O1 Pd1 Sc3 (space group No. 140) by DFT-PBEsol -> atomic volume 16 Å3/atom
Ni1 Si2 Sr1 (space group No. 160) by DFT-r2SCAN -> atomic volume 19 Å3/atom
As1 Cs2 K2 Mg4 Sb3 (space group No. 107) by PET-MAD-S 1.6 (machine-learned potential) -> atomic volume 33 Å3/atom
Cs2 F4 O2 W1 (space group No. 12) by DFT-HSE06 -> atomic volume 20 Å3/atom
Ba2 Mn1 O1 S5 U1 (space group No. 107) by SOGGA -> atomic volume 22 Å3/atom
Ag4Sn2Se5 (space group R-3m) by PET-MAD-S 1.6 (machine-learned potential) -> atomic volume 25 Å3/atom
K5RbAu2Br4 (space group C2) by DFT-PBEsol -> atomic volume 36 Å3/atom
Mo1 Nb2 Zn1 (space group No. 123) by PET-OMat-S (machine-learned potential) -> atomic volume 17 Å3/atom
BaCaPt2Ga2 (space group C2/m) by DFT-PBEsol -> atomic volume 23 Å3/atom
CeNbO4 (space group C2/c) by DFT-PBEsol -> atomic volume 13 Å3/atom; vs experiment: volume = 13.54 Å³/atom (100 K, diffraction)
B2 Ba1 Bi1 O7 Sb1 (space group No. 146) by PBEsol+D3(BJ) -> atomic volume 14 Å3/atom
N2 Nb1 O1 Y1 (space group No. 26) by DFT-HSE06 -> atomic volume 13 Å3/atom